formula & space group & system & theory & remark & result & measured \\
\hline
GeWO5 & #107 & - & DFT (PBEsol) & - & density ρ 4.934 g cm⁻³; average distance from each atom to its closest neighbor 1.808 Å; length of lattice vector a 5.064 Å; length of lattice vector c 8.830 Å; mean distance d_avg of the 5 nearest atoms from the Ge site 1.813 Å & - \\
Co3NiSi8 & #65 & under biaxial strain of -1% in the (010) plane & DFT (PBE) & - & length of lattice vector a 7.508 Å; b lattice parameter 10.88 Å; length of lattice vector c 3.758 Å; density ρ 4.977 g cm⁻³; average distance from each atom to its closest neighbor 2.308 Å; min. Si–1NN distance 2.300 Å & - \\
ordered Si0.5Ge0.5 & #156 & uniaxial [11-20] strain of +3.6%, laterally clamped & Tersoff (force field) & - & wavenumber of the lowest-lying optical phonon at the Brillouin zone centre (negative if imaginary) 76.34 1/cm & - \\
InGaAlSb3 & #156 & -1% uniaxial strain parallel to [1-100] & PET-MAD-S 1.6+D3(BJ) (machine-learned potential) & - & cell volume per atom 30 A^3/atom & - \\
LaSc2N3 & #164 & - & MACE-MPA-0 (machine-learned potential) & - & elastic constant C44 107.9 GPa & - \\
HfZr3O8 & C222 & +2.25% biaxial strain in the (001) plane & DFT (PBE) & - & cell volume per atom 15 A^3/atom & - \\
SrLaGaO4 & #107 & - & DFT (PBEsol) & - & length of lattice vector a 3.841 Å; length of lattice vector c 12.49 Å; density ρ 6.493 g cm⁻³; average distance from each atom to its closest neighbor 2.104 Å; min. Sr–1NN distance 2.405 Å; longest Sr bond length in the first coordination shell 2.737 Å & SrLaGaO4 (K2NiF4 type, I4/mmm): density = 6.388 g/cm³ \\
Ga3Al3P4As2 & #25 & - & DFT (PBE) & - & cell volume per atom 22 A^3/atom & - \\
AgPO3 & #160 & - & r2SCAN meta-GGA & - & density ρ 4.520 g cm⁻³; average distance from each atom to its closest neighbor 1.679 Å; length of lattice vector a 5.496 Å; mean distance d_avg of the 3 nearest atoms from the P site 1.481 Å & - \\
tetragonal CaTiO3 & - & -1% uniaxial strain parallel to [110] & rigid-ion Morse (force field) & - & strain energy per atom 0.783 meV per atom; uniaxial stress (+ tensile, − compressive) -2.235 GPa & - \\
NbPtSe4 & #10 & - & GFN1-xTB (tight binding) & - & cell volume per atom 18 A^3/atom & - \\
Li2TiO3 & #71 & - & MACE-MPA-0 (machine-learned potential) & - & isotropic shear modulus μ (Hill approximation) 85.37 GPa; isotropic Young's modulus in the Voigt–Reuss–Hill (VRH) scheme 208.4 GPa; Voigt-Reuss-Hill Poisson ratio ν_VRH 0.221; longitudinal acoustic velocity (polycrystalline average) 8.364 km s⁻¹; v_t (polycrystal) 5.006 km s⁻¹; θ_D from elastic constants 795.3 K & - \\
zinc-blende ZnTe & - & - & GW (G₀W₀@PBE) & - & calculated lowest direct band-gap energy E_dir 2.039 eV & band gap = 2.26 eV \\
ordered W0.5Mo0.5Se2 & #187 & - & TPSS & - & calculated electronic band gap 0.8 eV & W0.5Mo0.5Se2 (monolayer, P63/mmc): optical gap = 1.57 eV (monolayer, 300 K, photoluminescence) \\
B2 CuPd & Pm-3m & -1% biaxial strain in the (001) plane & AM05 & without LO-TO splitting & highest phonon wavenumber at q = 0 (without LO–TO splitting) 236 1/cm & - \\
GaVS4 & #63 & ε_biax = +1.6% in the (001) plane, all other strains zero & DFT (PBEsol) & - & strain energy per atom 3.353 meV per atom; mean in-plane stress (negative in compression) 1.680 GPa & - \\
Si6C5Ge & Cm & - & DFT (PBE) & - & length of lattice vector a 17.04 Å; b lattice parameter 3.165 Å; length of lattice vector c 5.309 Å; density ρ 3.494 g cm⁻³; average distance from each atom to its closest neighbor 1.934 Å; lattice angle β of the conventional cell 90.17 ° & - \\
Ga4PAs2Sb & Cm & - & rSCAN & - & CBM effective mass 0.07 m0 & - \\
Sn3Ge2SiN8 & #6 & under biaxial strain of -2% in the (001) plane & DFT (PBEsol) & - & calculated electronic band gap 1.0 eV & - \\
Li2CoCl4 & #65 & +1% uniaxial strain parallel to [010] & DFT (PBE) & - & magnetic moment 0.4 μ_B/atom & unstrained Li2CoCl4 (Cmmm): saturation moment per atom = 0.34 μB (powder, in a saturating field, 2.5 K, SQUID magnetisation at 70 kOe) \\
Ta2NbMoP4 & #25 & - & DFT-LDA & - & D(E) averaged from about 0.2 eV below to about 0.2 eV above E_F 0.322 states/eV per atom & - \\
elpasolite Rb2KVF6 & - & - & PBE+U & - & D(E) averaged from about 0.2 eV below to about 0.2 eV above E_F 0.753 states/eV per atom; spin polarization ratio near the Fermi energy 100 %; largest on-site spin moment 1.905 μB & - \\
ScYN2 & #156 & - & GW (G₀W₀@PBE) & - & calculated lowest direct band-gap energy E_dir 2.912 eV & - \\
Mg2Cd2I5Cl3 & - & two-dimensional crystal, under an in-plane biaxial strain of +1% & DFT (PBEsol) & - & average distance from each atom to its closest neighbor 2.741 Å; thickness d from the bottommost to the topmost atom 3.519 Å; min. Cd–1NN distance 2.768 Å; longest Cd bond length in the first coordination shell 2.925 Å & - \\